DFT results

Sr<sub>2</sub>SbTaO<sub>6</sub> [No. 225], pressurized to 6 GPa by LAK -> enthalpy with the R-3 phase taken as zero 98.13 meV/atom
Au3BiS4 [C2/m] by MS-B86bl (remark: doubtful: it includes the strain energy of another functional's geometry) -> formation energy 0.09 eV atom⁻¹
SiO<sub>2</sub> [No. 19], -1% isotropic strain within the (010) plane by r2SCAN -> average volume per atom 14.1 Å3/atom [lab value: unstrained SiO2 (P3121): volume 12.58 Å³/atom (diffraction)]
PdNiPt<sub>2</sub>Zr<sub>4</sub> [No. 6], +1.6% isotropic strain within the (001) plane by r2SCAN -> largest Pt–ligand distance in the first coordination shell 2.967 Å, lattice strain perpendicular to the (001) planes -2.374 %
WCo2Al3 [P4/mmm] by mBEEF -> formation energy -0.42 eV atom⁻¹
Co<sub>2</sub>Ge<sub>3</sub> [No. 15] by PET-OMat-S (machine-learned potential) -> G<sub>VRH</sub> 56.90 GPa, E<sub>Hill</sub> 146.5 GPa, ν<sub>VRH</sub> 0.287, longitudinal wave speed c<sub>L</sub> in a polycrystal 5.074 km s⁻¹, speed of sound (shear waves, polycrystal) 2.773 km s⁻¹, Debye temperature from elastic wave velocities 372.7 K
TiFe3Al2 [P4/mmm] by PBEsol -> elastic stiffness c13 132.4 GPa, elastic stiffness c33 314.4 GPa, elastic stiffness c44 111.7 GPa, maximum local spin moment 0.935 Bohr magnetons, magneto-crystalline anisotropy energy per atom (positive values indicate an easy axis) 0.010 meV/atom, magnetocrystalline anisotropy energy density (positive for an easy axis) 0.138 MJ/m³
AuNiAg<sub>2</sub> [No. 123] by HSE06 -> theoretical band-gap energy 0.00 eV
Au<sub>2</sub>Rh<sub>3</sub>IrLa<sub>4</sub> [No. 8], ε_[100] = +1.5%, uniaxial by vdW-DF-cx -> D(E) averaged from about 0.2 eV below to about 0.2 eV above E<sub>F</sub> 0.688 states/eV per atom
AgNi [No. 51], antiferromagnetic order between adjacent (100) planes by PBEsol+SOC -> D(E) averaged from about 0.4 eV below to about 0.4 eV above E<sub>F</sub> 1.689 states/eV per atom, maximum local spin moment 0.001 Bohr magnetons, total energy minus that of the run with ferromagnetic starting moments 2.05 meV per Ni atom
Pt<sub>12</sub>Zn<sub>3</sub>Mn [No. 229] by r2SCAN -> average volume per atom 14.8 Å3/atom
GaIn<sub>6</sub>P<sub>6</sub>Sb [No. 160] by r2SCAN -> average volume per atom 26.2 Å3/atom
RuZrTi<sub>2</sub>N<sub>4</sub> [No. 187], pressurized to 6 GPa by optB88-vdW -> D(E) averaged from about 0.2 eV below to about 0.2 eV above E<sub>F</sub> 0.669 states/eV per atom
C<sub>6</sub>H<sub>7</sub>FO<sub>3</sub> [No. 1], pressurized to 1 GPa by r2SCAN+rVV10 (remark: doubtful) -> m<sub>h</sub>* (harmonic average over directions) 6.479 mₑ
Fe<sub>2</sub>ThSi<sub>2</sub> [No. 139], under uniaxial strain of -3.6% in the [100] direction, other dimensions fixed by PBEsol (remark: without LO-TO splitting) -> top zone-centre optical mode 453 cm⁻¹
C<sub>6</sub>H<sub>4</sub>F<sub>8</sub>N<sub>2</sub>O<sub>6</sub> [No. 2] by HISS -> theoretical lowest direct bandgap 7.360 eV
Pd<sub>18</sub>Ta<sub>2</sub>InCd<sub>3</sub> [No. 107] by PET-OMAD-S (machine-learned potential) -> elastic stiffness c44 81.83 GPa, ν<sub>VRH</sub> 0.331, longitudinal wave speed c<sub>L</sub> in a polycrystal 4.548 km s⁻¹, speed of sound (shear waves, polycrystal) 2.286 km s⁻¹, Debye temperature from elastic wave velocities 307.2 K
C<sub>4</sub>H<sub>11</sub>NO<sub>2</sub>Te [No. 31] by SevenNet-0+D3(BJ) (machine-learned potential) (remark: doubtful: it relaxed to a cell whose proportions differ from the given one's by over 8%) -> formation energy -0.30 eV atom⁻¹
CoNi2Pd2Cu3 [P4mm] by PBEsol -> D(E) averaged from about 0.2 eV below to about 0.2 eV above E<sub>F</sub> 0.938 states/eV per atom, spin polarisation of the electronic states near the Fermi level -59.76 %, maximum local spin moment 1.883 Bohr magnetons
GaBi<sub>3</sub>S<sub>3</sub>Te<sub>3</sub> [No. 6], +1.2% isotropic strain within the (001) plane by rev-vdW-DF2 -> E<sub>onset</sub> (α = 10 μm⁻¹) 1.373 eV, R at 589 nm 53.62 %, refractive index n (λ = 589 nm) 5.153, k (589 nm) 2.565, refractive index n (λ = 193 nm) 1.138, k (193 nm) 1.362
Y3Sc3In2N8 [P2/m] by PBEsol -> m<sub>h</sub>* (harmonic average over directions) 0.400 mₑ
PdGa2F5 [P4/mmm] by OFR2 (remark: doubtful: it includes the strain energy of another functional's geometry) -> formation energy -1.30 eV atom⁻¹
Al<sub>4</sub>IrRh<sub>3</sub> [No. 123], +2% (110) biaxial strain, out-of-plane dimension fixed by HSE06 -> D(E) averaged from about 0.2 eV below to about 0.2 eV above E<sub>F</sub> 0.175 states/eV per atom, strain energy 16.58 meV/atom, ⟨σ<sub>∥</sub>⟩ (tension positive) 9.552 GPa
Ga<sub>2</sub>MgTe<sub>4</sub> [No. 39] by revTPSS -> formation energy -0.46 eV atom⁻¹
CsCrSO6 [P312], spins parallel by GAM -> average volume per atom 15.0 Å3/atom
CoIr<sub>2</sub>Zr [No. 123], -3.6% isotropic strain within the (100) plane by PET-OMat-S (machine-learned potential) -> strain energy 50.26 meV/atom, ⟨σ<sub>∥</sub>⟩ (tension positive) -15.89 GPa
Co<sub>7</sub>Al<sub>2</sub>Ru<sub>3</sub> [No. 156] by r2SCAN -> magnetization M 0.96 μB/atom
AgHfGe<sub>2</sub> [No. 129] by AM05 -> formation energy -0.36 eV atom⁻¹
Pt<sub>4</sub>Zr<sub>2</sub>HfGe<sub>4</sub> [No. 71] by r2SCAN -> theoretical density 12.61 g cm⁻³, average nearest-neighbor distance ⟨d<sub>NN</sub>⟩ 2.578 Å, a-axis length 4.092 Å, lattice constant b 6.894 Å, cell length c 13.37 Å, Pt-site bond length averaged over the 10 nearest neighbours 2.776 Å
Cu<sub>3</sub>Pt<sub>2</sub>Rh<sub>2</sub> [No. 12] by vdW-DF -> D(E) averaged from about 0.2 eV below to about 0.2 eV above E<sub>F</sub> 1.041 states/eV per atom
Zn<sub>2</sub>Mg<sub>2</sub>Se<sub>3</sub>Te [No. 156] by PET-OMat-S (machine-learned potential) -> frequency of the lowest Γ-point optical mode (negative values denote imaginary frequencies) 34.22 cm⁻¹
HfSe<sub>3</sub> [No. 11], -3% isotropic strain within the (001) plane by r2SCAN+D3(BJ) -> refractive index n (λ = 193 nm) 2.050, k (193 nm) 2.279